WMoCo6 (P-6m2), at 10 GPa by DFT-PBE => net spin moment 0.2 μB/atom
CoIrNiPdSi$_8$ (R3m, No. 160) by r2SCAN+rVV10 => mean atomic volume 14 Å3/atom
Li$_2$O$_6$WZr (P4/m, No. 83) by DFT-HSE06 => calculated band gap 3.4 eV
shandite Co$_3$In$_2$S$_2$ by DFT-PBEsol => DOS within ~0.2 eV of E$_F$ 0.718 states/eV per atom
Ba2CaTeO6 (Fm-3m), at 12 GPa by DFT-PBE => average electron effective mass 0.51 m_0
Al2GaN3 (P3m1) by DFT-HSE06 => calculated minimum direct band gap 4.449 eV; vs observed: Al2GaN3 (alloy, P63mc): band gap = 4.87 eV (film, optical transmittance and reflectance)
FeSb$_2$ (Pnnm, No. 58), -2.25% biaxial strain in the (010) plane by DFT-PBEsol => cell length a 5.646 Å, unit-cell edge length b 6.487 Å, c-axis length 3.048 Å, ρ 8.906 g/cm3, mean nearest-neighbour distance 2.516 Å, minimum first-shell coordination distance d$_{min}$ of Sb 2.516 Å; vs observed: FeSb2 (marcasite, Pnnm): a = 5.825, b = 6.531, c = 3.195 Å (X-ray diffraction, on the paper's own axes); unstrained FeSb2 (seinajokite, marcasite type, Pnnm): density = 8.27 g/cm³
NiTe$_2$ (P6$_3$/mmc, No. 194) by DFT-PBE => DOS within ~0.2 eV of E$_F$ 0.511 states/eV per atom
Li$_5$O$_5$Sb (C2/m, No. 12), -3% uniaxial strain along [001] by DFT-PBE => mean atomic volume 10 Å3/atom; vs observed: unstrained Li5O5Sb (C2/m): volume = 9.64 Å³/atom (diffraction)
Ti (Fm$\bar{3}$m, No. 225) by DFT-PBEsol => ρ 4.783 g/cm3, mean nearest-neighbour distance 2.864 Å, cell length a 4.051 Å, mean Ti-site bond distance (CN = 12) 2.864 Å; vs observed: Ti (fcc, Fm-3m): a = 4.02 Å (film, nanostructure, nanocrystalline, initial growth stage, ion-beam sputtered); Ti (α, hexagonal, P63/mmc): density = 4.5 g/cm³
Ba$_2$O$_9$SrTi$_3$ (P$\bar{3}$m1, No. 164) by SevenNet-l3i5 (machine-learned potential) => lowest optical-branch frequency at the BZ center (negative for an imaginary mode) -202.3 cm^-1
Fe$_2$NiPt (Cmmm, No. 65) by EAM (force field) => Hill shear modulus 49.34 GPa, Hill-averaged Young's modulus 135.1 GPa, Poisson's ratio (Voigt–Reuss–Hill average) 0.369, polycrystalline P-wave velocity 4.301 km/s, polycrystalline transverse sound velocity 1.959 km/s, elastic-constant Debye temperature T$_D$ 288.8 K
TiSiO4 (F-43m) by DFT-PBEsol => bulk elastic modulus 116 GPa
CaO$_7$Sr$_2$Ti$_2$ (I4mm, No. 107), +0.75% uniaxial strain along [001] by MACE-MPA-0 (machine-learned potential) => strain energy per atom 0.446 meV/atom, uniaxial stress (+ tensile, − compressive) 1.463 GPa
Co$_{15}$Gd$_2$Ni$_2$ (R$\bar{3}$m, No. 166) by PBE+U => mean atomic volume 13 Å3/atom
Cu$_2$Sb$_2$Te$_5$ (P$\bar{3}$m1, No. 164) by r2SCAN+rVV10 (remark: doubtful) => DOS within ~0.2 eV of E$_F$ 0.625 states/eV per atom
Co$_3$Fe$_2$Pd (P3m1, No. 156) by MACE-MPA-0 (machine-learned potential) => elastic modulus C$_{44}$ 50.98 GPa, Poisson's ratio (Voigt–Reuss–Hill average) 0.342, polycrystalline P-wave velocity 5.371 km/s, polycrystalline transverse sound velocity 2.631 km/s, elastic-constant Debye temperature T$_D$ 380.7 K
chalcopyrite AgGaS2 (I-42d), +3% biaxial strain in the (001) plane, other dimensions held by DFT-PBE (remark: without LO-TO splitting) => highest Γ-point phonon frequency 316 cm^-1; vs observed: unstrained AgGaS2 (I-42d): highest zone-centre phonon = 368.3 cm⁻¹ (E(TO) mode)
ClOY, ultrathin sheet, on the lattice of BiOCl by DFT-PBE => conduction band minimum below the vacuum level 2.8 eV
alpha-cristobalite O$_2$Si, +0.75% biaxial strain in the (001) plane by DFT (LDA) => direction-averaged optical dielectric constant 2.248, static refractive index n(0) averaged over directions 1.499, birefringence (n$_e$ − n$_o$) -0.005; vs observed: unstrained O2Si (P41212): electronic permittivity = 2.2 (along c); unstrained O2Si (keatite, P41212): refractive index = 1.52 (at 589 nm, mean index); unstrained O2Si (α-cristobalite, P41212): size of the birefringence = 0.003 (single crystal, average value for the natural mineral)
Al$_8$Cu$_6$IrRu (Cmmm, No. 65), +0.5% uniaxial strain along [100] by revPBE => mean atomic volume 14 Å3/atom
CoNiRuSi$_6$ (Imm2, No. 44), +3% shear strain between [100] and [001] by DFT-PBEsol => DOS within ~0.2 eV of E$_F$ 0.334 states/eV per atom
MnZrO3 (R3c) by DFT-PBE (remark: doubtful) => average electron effective mass 1.97 m_0
ordered Mg$_{0.8}$Hg$_{0.2}$O (R$\bar{3}$m, No. 166) by DFT-PBEsol (remark: doubtful) => harmonic mean of the directional hole effective masses 1.463 m_0